When WRu2Cu (Cmcm, No. 63) is calculated with MACE-MPA-0 (machine-learned potential), the VRH shear modulus G is 74.82 GPa, the aggregate Young's modulus Y (VRH) is 206.3 GPa, the Poisson's ratio (Voigt–Reuss–Hill average) is 0.379, the longitudinal acoustic velocity (polycrystalline average) is 5.327 km s⁻¹, the speed of sound (shear waves, polycrystal) is 2.353 km s⁻¹ and the Debye temperature (elastic) is 329.6 K.
We ran HSE06 on GaAl2BP4 (R3m) (on the lattice of GaAl2BAs4) and found that its theoretical minimum direct energy gap is 1.387 eV.
When ScTiCo4 (F-43m, No. 216) is calculated with MS1, the E_form is -0.24 eV atom⁻¹.
We ran HSE06+D3(BJ) on NdHI2 (P63/mmc, No. 194) (+0.75% shear strain between [11-20] and [0001]) and found that its net spin moment is 0.75 Bohr magnetons per atom.
We ran r²SCAN on MgZnS2 (I-42d, No. 122) (+2% uniaxial strain along [110]) (remark: without LO-TO splitting) and found that its ω_max(Γ) is 349 1/cm.
When LaNi2Si (R-3m, No. 166) is calculated with HSE06, the volume per atom is 17.3 Å^3/atom. Experiment gives it a volume of 17.63 Å³/atom (293 K, diffraction).
We ran PBEsol on SrPb3Se4 (Cmmm) and found that its lowest zone-centre optic mode frequency (negative when imaginary) is 36.59 1/cm.
We ran PET-OMAD-S (machine-learned potential) on ScTa5 (P-62m) (remark: without LO-TO splitting) and found that its ω_max(Γ) is 269 1/cm.
We ran HSE06 on In3Ga3N2P2As2 (P1) and found that its D(E) averaged from about 0.4 eV below to about 0.4 eV above EF is 0.035 states/eV per atom and its mixing enthalpy with respect to Cm Ga3NPAs and Cm In3NPAs is 61.26 meV per atom.
We ran PBEsol on Ga3N2As (P63mc) and found that its lowest zone-centre optic mode frequency (negative when imaginary) is 37.36 1/cm.
When Rh2FeGa (P4/mmm) is calculated with PBEsol, the net spin moment is 1.04 Bohr magnetons per atom.
When Sc4La (I4/m) is calculated with MS1, the E_form is 0.08 eV atom⁻¹.
When calcium orthostannate (Ca2SnO4) (Pbam, No. 55) (+3% biaxial strain in the (001) plane, other dimensions held) is calculated with PBEsol, the lowest zone-centre optic mode frequency (negative when imaginary) is 97.91 1/cm.
When LaHf2Ga2 (I4/mmm, No. 139) is calculated with PET-OMat-S (machine-learned potential) (remark: without LO-TO splitting), the ω_max(Γ) is 205 1/cm.
We ran r²SCAN on RbCdAlBr6 (P312, No. 149) and found that its static dielectric constant is 6.7.
We ran optB88-vdW on Cu3Ga (Pm-3m, No. 221) (remark: without LO-TO splitting) and found that its ω_max(Γ) is 215 1/cm.